We ran GGA-PBE on cubic TeZn (remark: doubtful) and found that its theoretical band gap is 1.1 eV. In experiments on it, the band gap is 2.26 eV (cubic, 300 K).

When Ba2ZrTiO6 (Fm-3m) is calculated with HSE06, the theoretical band gap is 3.8 eV. When Ba2ZrTiO6 (alloy, Pm-3m) is measured, the band gap is 3.3 eV (diffuse reflectance).